First-principles data

Cu1 N2 Tl1 Zr1 in P-4m2; DFT-PBEsol; lattice constant a 3.799 Å; lattice constant c 6.104 Å
C1 Ta1, thin (001)-oriented layer, approximately 13 Å thick; DFT-PBE; lattice constant a 3.167 Å; mean distance to the nearest neighbour 2.182 Å; height between the outermost atoms 11.32 Å
LiH in Fm-3m; DFT-PBEsol; lattice constant a 4.001 Å; density 0.824 g/cm³ [measured: a = 4.09 Å (cF8), density 0.78 g/cm³ (288 to 293 K)]
Nb1 Se4 W1 in P-6m2, Ga-for-W substitution, 1-in-4 replacement; PBE+D3(BJ); lattice constant a 3.403 Å; lattice constant c 12.53 Å; mean distance from the doped site to its 6 nearest neighbours 2.611 Å; change in volume per atom 2.345 %
SnSi4 in C2/m, Ga substituting for Si (site 2 of 4), 1 in 24; DFT-PBE; lattice constant a 6.959 Å; lattice constant b 4.030 Å; lattice constant c 16.77 Å; mean distance from the doped site to its 4 nearest neighbours 2.456 Å; change in volume per atom 0.292 %
α-HGaO2; DFT-PBEsol; lattice constant a 9.800 Å; lattice constant b 2.975 Å; lattice constant c 4.472 Å; density 5.232 g/cm³; mean distance to the nearest neighbour 1.387 Å; shortest distance between two atoms 1.043 Å [measured: a = 9.791, b = 2.973, c = 4.517 Å (293 K, diffraction, on the paper's own axes), density 5.23 g/cm³ (orthorhombic, 298 K)]
C1 Mo1 N2 Nb2 in P-6m2, Ru-for-Mo substitution, 1-in-4 replacement; DFT-r2SCAN; lattice constant a 2.966 Å; lattice constant c 8.518 Å; mean distance from the doped site to its 6 nearest neighbours 2.291 Å; change in volume per atom 0.506 %
Pt1 S4 Sn1 in P2/m, As-for-S substitution (next to 1 Pt and 2 Sn), 25% arsenic, -2.25% biaxial epitaxial strain on (001), i.e. {10-10} referred to the hexagonal parent cell; PBE+D3(BJ); lattice constant a 5.180 Å; lattice constant b 3.547 Å; lattice constant c 6.496 Å; mean distance from the doped site to its 3 nearest neighbours 2.703 Å; change in volume per atom 2.857 %
C2 Ta1 Ti1 in R-3m, vanadium-for-Ta substitution, 1-in-7 replacement; DFT-PBEsol; lattice constant a 3.078 Å; lattice constant c 15.05 Å; mean distance from the doped site to its 6 nearest neighbours 2.149 Å; change in volume per atom -1.404 %
Cd1 Mn1 Se1 Te1 in R3m; DFT-PBEsol (remark: not the ground state); lattice constant a 4.355 Å; lattice constant c 21.07 Å; density 5.383 g/cm³; mean distance to the nearest neighbour 2.618 Å; shortest distance between two atoms 2.579 Å
Sc4AlInN6 in C2/m, O substituting for N (next to 2 Al, 1 In and 3 Sc), 8.33% O; DFT-PBE; lattice constant a 16.35 Å; lattice constant b 3.182 Å; lattice constant c 5.506 Å; mean distance from the doped site to its 6 nearest neighbours 2.295 Å; change in volume per atom 0.036 %
C15 HfZn2 in Fd-3m, Ti-for-Hf substitution, 1-in-8 replacement; DFT-PBEsol; lattice constant a 7.210 Å; mean distance from the doped site to its 16 nearest neighbours 3.003 Å; change in volume per atom -0.994 %